Computed values

Within MN12-SX, KAgZn3S2O2 in Cm is found to have a calculated Eg of 2.04 eV.
D019 WIr3 was studied in optB88-vdW, where its calculated Eg equals 0.00 eV.
Within evGW@r2SCAN, ordered Cs0.75K0.25HO in P1, No. 1 is found to have a calculated Eg of 6.93 eV.
CsInTe2 in C2 was studied in PBEsol, where its calculated Eg equals 1.50 eV. Experimentally, CsInTe2 (I4/mcm) has a band gap of 2.16 eV.
TiMnRhSi in F-43m, No. 216 was studied in LDA, where its calculated Eg equals 0.22 eV.
RbBiSTe in R3m (on the lattice of CsBiSTe) was studied in GW (G0W0 from r2SCAN), where its calculated Eg equals 2.15 eV.
ordered Hg0.4Zn0.6S0.2Se0.8 in R3m, No. 160 was studied in GW (G0W0 from r2SCAN), where its calculated Eg equals 0.72 eV.
Ti3HfCN3 in I4mm, No. 107 was studied in PBEsol, where its calculated Eg equals 0.00 eV.
Within SCAN, ordered MoAs0.25P1.75 in P3m1, No. 156 is found to have a calculated Eg of 0.00 eV.
Within DD-RSH-CAM, zinc metavanadate (ZnV2O6) in C2, No. 5 (remark: doubtful: this method may have relaxed the cell to another structure than the given one) is found to have a calculated Eg of 5.60 eV. In experiments on ZnV2O6 (C2), the optical gap is 2.09 eV (from a Tauc plot for an indirect gap, at an unstated temperature, by diffuse reflectance, on a powder).
LuSeO3F in P2_1/m, No. 11 was studied in LC-ωPBE, where its calculated Eg equals 11.12 eV.
Within HSE06, ordered GaP0.25As0.25Sb0.5 in R3m, No. 160 (under an applied pressure of 4.5 GPa) (remark: doubtful) is found to have a calculated Eg of 0.27 eV.
NaLiNb2O4 in P-6m2 (2 + 2 superlattice) was studied in HSE06, where its calculated Eg equals 2.37 eV.
ordered BaZr0.5Ti0.5N2 in P4mm, No. 99 (+2.4% isotropic strain within the (001) plane) was studied in LDA, where its calculated Eg equals 0.65 eV.
open-framework Si (Si24) in Cmcm was studied in PBEsol, where its calculated Eg equals 0.39 eV. Experiment gives it a band gap of 1.35 eV (Si24, quasi-direct).
AgMnInS3 in P1 (+1% biaxial strain in the (001) plane) was studied in HSE06, where its calculated Eg equals 1.69 eV.
NaInGa2S4 in I4/m, No. 87 was studied in LDA, where its calculated Eg equals 1.12 eV.
Within vdW-DF-C09, KMgCuS2 in P2/c, No. 13 (+4.5% shear, axes [001] and [010]) is found to have a calculated Eg of 2.52 eV.
Within rVV10, Hg3As2I2 in P-1, No. 2 (remark: doubtful: it relaxed to a cell whose proportions differ from the given one's by over 8%) is found to have a calculated Eg of 0.00 eV.
Within HSE06, KRbMg3GeP4 in P2, No. 3 (+2.4% axial strain in the [001] direction) is found to have a calculated Eg of 1.66 eV.
Within r2SCAN+D3(BJ), CdPSeO2 in C2/m, No. 12 is found to have a calculated Eg of 2.09 eV.
Within WC, InAl2PAs2 in Imm2, No. 44 is found to have a calculated Eg of 1.41 eV.
ordered Mg0.4Zn0.6Se in R3m, No. 160 was studied in revM06, where its calculated Eg equals 4.26 eV.
germanium monosulfide (GeS) in Pmn2_1, No. 31 was studied in rVV10, where its calculated Eg equals 0.90 eV. When GeS (orthorhombic) is measured, the band gap is 1.6 eV (indirect).